DFT results

Q: What does r2SCAN+rVV10 give for ScGaI<sub>6</sub> [R3]?
A: The calculated energy band gap is 1.50 eV.

Task: estimate the r2SCAN result for MgCoNi [Cmcm].
Answer: calculated energy band gap 0.00 eV

Q: What does r2SCAN give for Nb<sub>3</sub>Ni<sub>4</sub>IrPt<sub>2</sub> [C2/m]?
A: The calculated energy band gap is 0.00 eV.

Q: What does HSE06 give for AcOCl [P4/nmm]?
A: The calculated energy band gap is 5.72 eV.

As measured, CaMgZnN2 (alloy, P-3m1) has a band gap of 2.45 eV (300 K, band-to-band photoluminescence peak).
Task: estimate the HSE06 result for CaMgZnN<sub>2</sub> [P2/m].
Answer: calculated energy band gap 2.51 eV

Task: estimate the HSE06 result for BaCuSb [P6<sub>3</sub>/mmc].
Answer: calculated energy band gap 0.34 eV

Task: estimate the HSE06 result for KNaSmNbO<sub>5</sub> [P4/nmm] (remark: 4f levels left out).
Answer: calculated energy band gap 4.97 eV

Task: estimate the HSE06 result for SrTeO<sub>3</sub> [R3c].
Answer: calculated energy band gap 4.96 eV

Q: What does HSE06 give for CaNiO<sub>3</sub> [Pnma]?
A: The calculated energy band gap is 0.77 eV.

Q: What does rev-vdW-DF2 give for CuSnF<sub>3</sub> [R3m]?
A: The calculated energy band gap is 1.38 eV.

Q: What does GW (G₀W₀@r2SCAN) give for Li3NbO4 [I-42m] (start: r²SCAN)?
A: The calculated energy band gap is 8.01 eV.

Q: What does HSE06 give for AgMo<sub>3</sub>Te<sub>3</sub> [P6<sub>3</sub>/m]?
A: The calculated energy band gap is 0.00 eV.